Calculated properties

Q: What does r2SCAN meta-GGA give for 4H-silver (No. 194)?
A: The lattice parameter a is 2.899 angstrom and the unit-cell edge length c is 9.510 angstrom.
Experimentally, Ag (P63/mmc) has a = 2.886, c = 10 Å (diffraction).

Task: estimate the DFT (PBEsol) result for a Ta substitutional (Ta_{Ge}) in Ge (germanium) (No. 164) (on 1 of 36 sublattice sites).
Answer: calculated ε(lowest unoccupied) − ε(highest occupied) 0.000 eV

Q: What does OFR2 give for the (110) facet of ZnTiO3 (zinc metatitanate) (No. 36) (slab thickness = 11.8 Å) (remark: doubtful: it includes the strain energy of another functional's geometry)?
A: The surface energy is 1.13 J/m^2.

Q: What does r²SCAN+D4 give for a neutral vacancy on the I sublattice (V_{I}) (6-fold site) in Ba4BiI5 (No. 71) (periodic cell with 30 atoms)?
A: The total magnetization of the cell is 1 μB and the highest spin moment of any atom is 0.082 μB.

Task: estimate the r²SCAN+SOC result for Cd on the Ga site (Cd_{Ga}) in Ti4GaN2 (No. 63) (on 1 of 6 sublattice sites) (remark: doubtful: it includes the strain energy of another functional's geometry).
Answer: ΔE_sub 1.80 eV

Q: What does r2SCAN meta-GGA give for Ti substituting for Ga in LiZn2GaSe4 (I-42m) (1 in 4)?
A: The ΔE_sub is -0.57 eV.

Task: estimate the DFT-LDA result for Cd on the Ga site (Cd_{Ga}) (4-fold site) in Ca2Ga2O5 (No. 46) (12.5% Cd-doped) (remark: doubtful: the moment doesn't fit the electron count, so bands are partly filled on this k-mesh).
Answer: total magnetization of the cell 0.670 μB and highest spin moment of any atom 0.127 μB

Task: estimate the PBEsol+SOC result for MgNiN (No. 123) (remark: doubtful).
Answer: net magnetization 0.11 μB per atom

Task: estimate the DFT (PBEsol) result for a neutral interstitial N atom (N_{i}) in Sr4Ca3Au2 (No. 12) (periodic cell with 27 atoms).
Answer: DOS near E_F (about ±0.4 eV) 0.856 states/eV per atom

Q: What does DFT (PBEsol) give for CdHgSSe (No. 156) (remark: without LO-TO splitting)?
A: The highest-frequency Γ mode without LO–TO splitting is 250 cm-1.

Q: What does r²SCAN+D3(BJ) give for a freestanding sheet of WMoS4 (No. 7) (1L nanosheet)?
A: The CBM effective mass is 0.39 m_e.

Task: estimate the PET-OMAD-S (machine-learned potential) result for a neutral vacancy on the B sublattice (V_{B}) in CaPt3PdB (No. 191) (36-atom host supercell, chemical potentials taken from the elemental phases).
Answer: E_f 1.41 eV

Q: What does GAM give for BaSrAgBi (110) (No. 216) (slab thickness = 11.5 Å) (remark: doubtful: it includes the strain energy of another functional's geometry)?
A: The surface energy is 0.39 J/m^2.

Task: estimate the HSE06 hybrid DFT result for In on the Pd site (In_{Pd}) in Zr2Pd2Cu2GaAl (No. 115) (25% In-doped).
Answer: DOS near E_F (about ±0.4 eV) 0.259 states/eV per atom

Q: What does r2SCAN meta-GGA give for a neutral As interstitial in SrCaAg2As2 (P-3m1) (24-atom cell, from the pure elements)?
A: The E_f is 1.78 eV.

Task: estimate the PET-OMat-S (machine-learned potential) result for In on the Al site (In_{Al}) in LuAlO3 (LuAP) (No. 74) (on 1 of 8 sublattice sites).
Answer: ΔE_sub 5.27 eV